Computed values

With DFT-HSE06, we obtain for B2Ge2H12N2 (space group P21/c, no. 14) (at 1 GPa) a calculated minimum direct band gap of 4.803 eV.

Calculations on CHN5O3 (space group Cc) with DFT (LDA) yield a calculated minimum direct band gap of 2.942 eV.

With DFT-HSE06, we obtain for LuSe4Ta (space group P2/c, no. 13) (+5.4% shear strain between [001] and [010]) a calculated minimum direct band gap of 1.314 eV and a hole effective mass (harmonic mean over directions) of 0.355 m0.

Calculations on Al4In2PSb5 (space group P3m1, no. 156) (on the lattice of In2Ga4PSb5) with DFT-HSE06 yield a calculated minimum direct band gap of 0.281 eV and a median energy of optical excitations of 4.048 eV.

With DFT-HSE06, we obtain for Ag3HfS4Tl (space group P-43m, no. 215) a calculated minimum direct band gap of 3.563 eV, a Hill-averaged shear modulus G_H of 7.58 GPa, a VRH Young's modulus of 21.10 GPa, a stiffness matrix element C11 of 54.71 GPa, a stiffness matrix element C12 of 21.65 GPa and a stiffness matrix element C44 of 4.22 GPa.

Calculations on AcBiK2S4 (space group P2/m, no. 10) (on the lattice of K2AcBiSe4) with B3LYP yield a calculated minimum direct band gap of 3.055 eV.

Calculations on Br8C10N2 (space group P21/c, no. 14) (at 2 GPa) with DD-RSH-CAM yield a calculated minimum direct band gap of 4.418 eV.

With HSE06+D3(BJ), we obtain for ScHSSe (space group Cmc21) (+2% biaxial strain in the (010) plane) a calculated minimum direct band gap of 2.519 eV and a median energy of optical excitations of 6.062 eV.

With DSH, we obtain for brownmillerite barium indate (-2% uniaxial strain along [010]) a calculated minimum direct band gap of 3.083 eV. Experiment gives Ba2In2O5 (Ima2) an optical gap of 2.94 eV (at an unstated temperature, by diffuse reflectance spectroscopy, on a polycrystal).

Calculations on C10H10I4N2Pt (space group C2/m, no. 12) with HISS yield a calculated minimum direct band gap of 1.728 eV.

With evGW0@r²SCAN, we obtain for CsN2Sb (space group Fd-3m, no. 227) (at 2 GPa) a calculated minimum direct band gap of 2.057 eV.

Calculations on BaHf2O6Sr (space group P4/mmm, no. 123) with HSEsol yield a calculated minimum direct band gap of 5.424 eV.

With DFT-HSE06, we obtain for ordered Mg0.625Zn0.375S (space group Pm, no. 6) a calculated minimum direct band gap of 3.956 eV.

Calculations on CdPbTe2 (space group R3m, no. 160) with rVV10 yield a calculated minimum direct band gap of 1.142 eV.

With PBEsol+SOC, we obtain for BaCsH3 (space group Pm-3m, no. 221) a calculated minimum direct band gap of 1.859 eV.

With DFT-HSE06, we obtain for Pb4Se2SnTe3 (space group R3m, no. 160) a calculated minimum direct band gap of 0.754 eV.

With HSEsol, we obtain for CsLaSeTe (space group R3m, no. 160) a calculated minimum direct band gap of 2.802 eV.

Calculations on sodium hydrosulfide (space group P4/nmm, no. 129) with HSE06+D3 yield a calculated minimum direct band gap of 4.329 eV and a median energy of optical excitations of 8.824 eV.

Calculations on C11H12FIN4O3 (space group P1) (at 1 GPa) with rVV10 yield a calculated minimum direct band gap of 2.844 eV.

With DFT-HSE06, we obtain for AgAuBr6Li8 (space group Immm, no. 71) a calculated minimum direct band gap of 1.276 eV.

Calculations on wurtzite ZnTe (space group P63mc) (-2.4% biaxial strain in the (10-10) plane) with N12 yield a calculated minimum direct band gap of 1.415 eV. When ZnTe (P63mc) is measured, the band gap is 2.3 eV (nanostructure, micro-photoluminescence of single nanowires at room temperature).

Calculations on HgSSeZn (space group P3m1, no. 156) (-3% biaxial strain in the (10-10) plane) with DFT-HSE06 yield a calculated minimum direct band gap of 1.227 eV, a hole effective mass (harmonic mean over directions) of 0.286 m0, a strain energy per atom of 14.08 meV/atom and a ⟨σ_∥⟩ (tension positive) of -2.979 GPa.

With HSEsol, we obtain for SiGe3 (space group P3m1) (+3% biaxial strain in the (0001) plane, other dimensions held) a calculated minimum direct band gap of 0.344 eV.

With rev-vdW-DF2, we obtain for F8HfSn2 (space group C2/m, no. 12) a calculated minimum direct band gap of 4.033 eV.

Calculations on Au2HgSiSTe3 (space group Cm) with PBEsol+U (remark: doubtful: the gap is so narrow that the bands may be crossed or inverted) yield a calculated minimum direct band gap of 0.166 eV.

With rVV10, we obtain for Ag2LaSbTe3S (space group Pm) (on the lattice of Na2LaSbTe3S) a calculated minimum direct band gap of 0.677 eV.

With rVV10, we obtain for Cl5HSi2 (space group P21/c, no. 14) (at 1 GPa) a calculated minimum direct band gap of 4.597 eV.

Calculations on MgAl10O16 (space group R3m) (+1.6% uniaxial strain along [1-100]) with PBE0 yield a calculated minimum direct band gap of 7.377 eV.

Calculations on Al4BP5 (space group I-4m2, no. 119) with r²SCANh yield a calculated minimum direct band gap of 1.826 eV.

With sX-LDA, we obtain for rubidium oxide (space group Fm-3m, no. 225) (on the lattice of K2O) a calculated minimum direct band gap of 3.630 eV.

Calculations on C6Cl2N4S2 (space group P21/c, no. 14) with HSE06+D3 yield a calculated minimum direct band gap of 1.961 eV.

With DD-r²SCANH, we obtain for tungsten trisulfide (space group Pbcn, no. 60) a calculated minimum direct band gap of 1.331 eV.